Computed values

We ran CHGNet 0.3.0 (machine-learned potential) on L10 NiFe (P4/mmm) (-0.5% biaxial strain in the (001) plane) (remark: without LO-TO splitting) and found that its highest optical phonon frequency at Γ is 161 cm^-1.
When ZnF2 (P42/mnm) is measured, the band gap is 7.0 eV. When zinc(II) fluoride (P3_121) is calculated with GW (G0W0@PBE), the calculated E_g^dir is 7.532 eV.
We ran PET-OMat-S (machine-learned potential) on TiWO5 (Pm) and found that its mean atomic volume is 12.4 Å3/atom.
When Li6CTe (P-6m2) is calculated with PBE, the mean atomic volume is 15.9 Å3/atom.
We ran r2SCAN on Mg3Hf2O7 (Cmc2_1) (+4.5% biaxial strain in the (001) plane) (remark: doubtful) and found that its directional harmonic mean hole mass ⟨1/m_h*⟩⁻¹ is 1.217 m₀.
Experimentally, PtGe2 (Pnnm) has a volume of 17.39 Å³/atom (diffraction). When platinum digermanide (Pnnm) is calculated with PET-OMAD-S (machine-learned potential), the mean atomic volume is 17.4 Å3/atom.
We ran PBE on NbMoS2Se2 (P3m1) (remark: doubtful: it includes the strain energy of another functional's geometry) and found that its E_f is -0.83 eV atom⁻¹.
When LiCrNbO4 (Imma) is calculated with MACE-MPA-0 (machine-learned potential) (remark: doubtful: it relaxed to a cell whose proportions differ from the given one's by over 8%), the VRH shear modulus G is 47.44 GPa, the Young's modulus E in the Hill approximation is 125.0 GPa, the Hill-averaged Poisson ratio is 0.318, the longitudinal wave speed c_L in a polycrystal is 6.272 km/s, the polycrystalline transverse sound velocity is 3.241 km/s and the θ_D from elastic constants is 480.9 K.
We ran PET-OMat-S+D3(BJ) (machine-learned potential) on K4PbCSe (R3m) and found that its mean atomic volume is 36.8 Å3/atom.
We ran rev-vdW-DF2 on Ge2SbAsTe5 (P3m1) (+0.75% biaxial strain in the (0001) plane) and found that its lattice strain Δd/d_0 of the (0001) planes is -0.794 %.
We ran PBE on TaMn (Cmmm) and found that its N(E_F) is 0.997 states/eV per atom, its average Fermi velocity is 4.062 10⁵ m/s, its spin polarisation near the Fermi level is 39.58 % and its largest local spin magnetic moment μ_spin is 0.844 Bohr magnetons.
We ran PET-OMat-S (machine-learned potential) on PtNiSi2 (P4mm) and found that its mean atomic volume is 13.3 Å3/atom.
In the lab, Y2O3 (Ia-3) shows an electronic permittivity of 3.64 and a refractive index of 1.92 (at 589 nm). When Y2O3 (Pbcn) is calculated with PBE, the lowest Γ-point phonon frequency excluding acoustic modes (imaginary reported as negative) is 93.80 cm^-1, the mean clamped-ion dielectric constant is 4.293 and the long-wavelength refractive index n_∞ averaged over polarisation directions is 2.072.
When HfNbCN (P3m1) is calculated with PBEsol, the density of electronic states g(E) within roughly 0.2 eV on either side of the Fermi level is 0.653 states/eV per atom and the average Fermi velocity is 3.039 10⁵ m/s.
We ran r2SCAN on Co2NiAs2O8 (P21/c) and found that its largest local spin magnetic moment μ_spin is 2.700 Bohr magnetons.
When Al3SbAs2O12 (C2) (on the lattice of Al3As2PO12) is calculated with PBE0@PBE, the calculated E_g^dir is 5.882 eV.
We ran SevenNet-l3i5 (machine-learned potential) on Al3As2Sb (P3m1) and found that its lowest Γ-point phonon frequency excluding acoustic modes (imaginary reported as negative) is 36.68 cm^-1.
We ran PBEsol+D3 on AlCl3 (C2/m) (-1% uniaxial strain along [010]) and found that its energy relative to the unstrained structure is 0.500 meV atom⁻¹ and its uniaxial stress (+ tensile, − compressive) is -0.797 GPa.
We ran PET-OMAD-S (machine-learned potential) on hexagonal trisodium phosphide and found that its elastic stiffness coefficient c44 is 11.10 GPa, its Hill-averaged Poisson ratio is 0.252, its longitudinal wave speed c_L in a polycrystal is 4.960 km/s, its polycrystalline transverse sound velocity is 2.857 km/s and its θ_D from elastic constants is 331.3 K.
We ran PBE on Zn2SeTe (P3m1) (+1% uniaxial strain along [0001]) and found that its lowest Γ-point phonon frequency excluding acoustic modes (imaginary reported as negative) is 44.54 cm^-1.
We ran PBEsol on Sr2TiRuO6 (P4/mmm) (remark: doubtful: it includes the strain energy of another functional's geometry) and found that its E_f is -2.60 eV atom⁻¹.
Experimentally, LaScO3 (Pnma) at ambient pressure has a volume of 13.31 Å³/atom (diffraction). We ran PBE on LaScO3 (P3m1) (at 2 GPa) and found that its mean atomic volume is 13.9 Å3/atom.
When Ti2Nb2MoN5 (Cm) (+3.6% biaxial strain in the (001) plane, other dimensions held) is calculated with PBEsol, the calculated band-gap energy is 0.00 eV.
We ran PBE+D3(BJ) on Sc2SeTe2 (Cm) and found that its E_f is -1.23 eV atom⁻¹.